Simulation summary

compound, space group, system, method, remark, result, measured
LaPt2Ni, P4/mmm, -, PET-OMat-S (machine-learned potential), -, formation energy from the elements -0.62 eV/atom, -
ordered WSTe0.75Se0.25, Cm, -, PET-MAD-S 1.6+D3(BJ) (machine-learned potential), -, volume per atom 20.9 Å³/atom, -
Cd2SnSeTe2, Immm, -, r²SCAN, doubtful: it includes the strain energy of another functional's geometry, formation energy from the elements -0.41 eV/atom, -
CrTeBr, C2/m, -, PBEsol+DMFT, -, highest long-lived on-site d-electron moment in the paramagnetic (PM) phase 3.531 Bohr magnetons; largest instantaneous d-electron local moment 3.717 Bohr magnetons, -
CaZnV2O7, C2, -, PBEsol, -, volume per atom 13.1 Å³/atom, -
Sr2Cu2O5, Pbam, +1.2% uniaxial strain along [100], PET-OMAD-S (machine-learned potential), -, volume per atom 12.2 Å³/atom, -
ZrCoNiZn, F222, "+3% biaxial strain in the (110) plane, other dimensions held", PET-OMat-S (machine-learned potential), doubtful: it relaxed to a cell whose proportions differ from the given one's by over 8%, ΔE vs. the undeformed cell 21.46 meV/atom; avg. in-plane stress (+ = tension) 7.697 GPa, -
La4In2O, I4/mmm, -, r²SCAN+D3(BJ)-ATM, -, volume per atom 29.9 Å³/atom, -
Mn4FePtNi4, P4mm, -, HISS, -, calculated electronic band gap 0.00 eV, -
La2NiZn3, Pmm2, -, r²SCAN, -, formation energy from the elements -0.36 eV/atom, -
NiAgSn2, P2_1/m, "-4.5% uniaxial strain along [010], other dimensions held", PBEsol, -, calculated electronic band gap 0.00 eV, -
ordered ScTa0.5Nb0.5O4, P2, -, PBEsol, -, photon energy at which the absorption coefficient reaches 10 μm⁻¹ 4.034 eV; reflectivity at 589 nm 18.07 %; n(589 nm) 2.479; 589 nm extinction coefficient 0.000; n(193 nm) 1.936; 193 nm extinction coefficient 1.619, -
FePt2Ga, I4/mmm, +1% uniaxial strain along [001], PBEsol, "doubtful: differences from other cells or methods may come from unequal k-meshes, smearings or other settings", magnetocrystalline anisotropy energy (positive for an easy axis) -0.642 meV/atom; magneto-crystalline anisotropy energy (MAE) per volume (positive values favour an easy axis) -7.361 MJ/m³, -
Ba2HfSe4, P21/m, +1.12% shear strain between [100] and [010], GLLB-SC, -, calculated electronic band gap 3.99 eV, -
BiInSb2Te6, C2, Imm2 order with 67% unlike pairs, r²SCAN, -, N(E) within ~0.4 eV of E_F 0.416 states/eV per atom, -
Ti2RuNi2Ga5, P4/mmm, -, HSE06, doubtful: it includes the strain energy of another functional's geometry, formation energy from the elements -0.49 eV/atom, -
wurtzite-stannite Cu2ZnSiS4, -, +0.75% uniaxial strain along [001], HSE06, -, length of lattice vector a 7.332 Å; cell length b 6.459 Å; unit-cell edge length c 6.198 Å; density 3.946 g/cm^3; mean nearest-neighbour distance 2.205 Å; shortest Zn–neighbor distance in the first coordination shell 2.333 Å, "Cu2ZnSiS4 (Pmn21): a = 7.437, b = 6.4, c = 6.139 Å (single crystal, 296 K, single-crystal X-ray diffraction, on the paper's own axes); unstrained Cu2ZnSiS4 (orthorhombic wurtz-stannite, Pmn21): density 3.97 g/cm³ (calculated from X-ray cell)"
NaCaTlSi, F-43m, -, rev-vdW-DF2, -, frequency of the lowest Γ-point optical mode (negative values denote imaginary frequencies) 67.94 cm^-1, -
CrPt6P, P4/mmm, -, optPBE-vdW, doubtful: it includes the strain energy of another functional's geometry, formation energy from the elements -0.01 eV/atom, -
La4Au3Li, Pmm2, on the lattice of La4Au3Zn, LDA, -, N(E) within ~0.2 eV of E_F 0.989 states/eV per atom, -
TlCuBrI, P3m1, -, HSE06, -, calculated lowest direct band-gap energy E_dir 2.603 eV; directionally averaged hole effective mass (harmonic mean) 0.685 m₀, -
Cs2CuBiCl6, I4/mmm, on the lattice of Cs2CuAuCl6, PBEsol, -, calculated lowest direct band-gap energy E_dir 1.672 eV, -
C5H5NTe3, P-1, -, LDA, -, calculated lowest direct band-gap energy E_dir 0.280 eV, -
Zr4Te3SeH4I4, R3m, -, SCAN+rVV10, -, electron effective mass 0.71 m₀, -